We ran TPSS on BaSrHgSn (space group P4/mmm) (1/1 superlattice) and found that its computed bandgap energy is 0.00 eV. We ran LDA on ZrTiIr4Cu2 (space group P4/mmm) (1 + 1 superlattice) and found that its computed bandgap energy is 0.00 eV. When Y2C3N6 (space group C2/m) is calculated with HSE06, the computed bandgap energy is 3.59 eV. When a sheet of NiO2 (two layers, turned 180°, O over Ni) is calculated with LDA, the computed bandgap energy is 0.99 eV. When MoP2 (space group Cmc21) is calculated with HSE06, the computed bandgap energy is 0.00 eV. As measured, MoP2 (Cmc21) has a band gap of 0 eV (orthorhombic Cmc21, metallic, no gap). We ran PBEsol+DMFT on FePtNi2 (space group I-4m2) and found that its computed bandgap energy is 0.00 eV. When TaRu2In (space group Fm-3m) is calculated with vdW-DF-cx, the computed bandgap energy is 0.00 eV. When rock-salt MgSe (space group Fm-3m) is calculated with HISS, the computed bandgap energy is 3.14 eV. In the lab, MgSe (zinc blende, F-43m) shows a band gap of 4.05 eV (300 K).